{"formula": "ZrMnO4", "sg": "P2/c", "xc": "r2SCAN+U", "average volume per atom [Å^3/atom]": 10.3}
{"formula": "Sr6Y2Ga4O15", "sg": "C2", "xc": "r²SCAN", "average volume per atom [Å^3/atom]": 14.9}
{"formula": "Pr2ZnPdO6", "sg": "P21/c", "xc": "r²SCAN", "average volume per atom [Å^3/atom]": 12.3}
{"formula": "Ac2O6S", "sg": "C2/c", "xc": "r²SCAN", "average volume per atom [Å^3/atom]": 15.1}
{"formula": "Y2PdPtGa4", "sg": "Amm2", "xc": "r²SCAN", "average volume per atom [Å^3/atom]": 18.3}
{"formula": "VZrGe", "sg": "I4/mmm", "xc": "r²SCAN", "average volume per atom [Å^3/atom]": 17.1}
{"formula": "NpCuNaBr6", "sg": "P-31c", "xc": "r2SCAN+U+rVV10", "average volume per atom [Å^3/atom]": 29.2}
{"formula": "PtTa14", "sg": "P4_2/mnm", "xc": "r²SCAN", "average volume per atom [Å^3/atom]": 18.1}
{"formula": "La2Ni2Ga3", "sg": "C2/m", "xc": "r²SCAN", "average volume per atom [Å^3/atom]": 19.3}
{"formula": "KCuPaS3", "sg": "Cmcm", "xc": "r²SCAN", "average volume per atom [Å^3/atom]": 24.4}
{"formula": "C2H7CuNO6P2", "sg": "P21/c", "xc": "r2SCAN+rVV10", "average volume per atom [Å^3/atom]": 9.2, "experimental value": "volume = 9.50 Å³/atom (diffraction)"}
{"formula": "AmFeSrKO6", "sg": "F-43m", "xc": "r2SCAN+U", "average volume per atom [Å^3/atom]": 13.3}
{"formula": "Ag3K4RbF12", "sg": "Im-3", "xc": "r²SCAN", "average volume per atom [Å^3/atom]": 18.8}
{"formula": "V6MnFe5", "sg": "Immm", "xc": "r²SCAN", "average volume per atom [Å^3/atom]": 12.9}
{"formula": "BaSrPtAu", "sg": "P3m1", "xc": "r²SCAN", "average volume per atom [Å^3/atom]": 30.8}
{"formula": "AmRa4O5", "sg": "I4", "xc": "r²SCAN", "average volume per atom [Å^3/atom]": 22.2}
{"formula": "ScGeTe", "sg": "P4/nmm", "xc": "r²SCAN", "average volume per atom [Å^3/atom]": 22.3}
{"formula": "AuPdRhTi", "sg": "Pmmm", "xc": "r²SCAN", "average volume per atom [Å^3/atom]": 15.1}
{"formula": "Ag2BaF8", "sg": "I-4", "xc": "r²SCAN", "average volume per atom [Å^3/atom]": 15.6}
{"formula": "AcLaI4", "sg": "P2/m", "xc": "r2SCAN+rVV10", "average volume per atom [Å^3/atom]": 41.5}
{"formula": "Np3YRb4S8", "sg": "R-3m", "xc": "r2SCAN+rVV10", "average volume per atom [Å^3/atom]": 28.2}
{"formula": "CeKPo2", "sg": "R-3m", "xc": "r2SCAN+rVV10", "average volume per atom [Å^3/atom]": 40.1}
{"formula": "CrKP2Se3S4", "sg": "C2", "xc": "r2SCAN+rVV10", "average volume per atom [Å^3/atom]": 25.1}
{"formula": "Cu3Ni12V", "sg": "P4/mmm", "xc": "r²SCAN", "average volume per atom [Å^3/atom]": 10.7}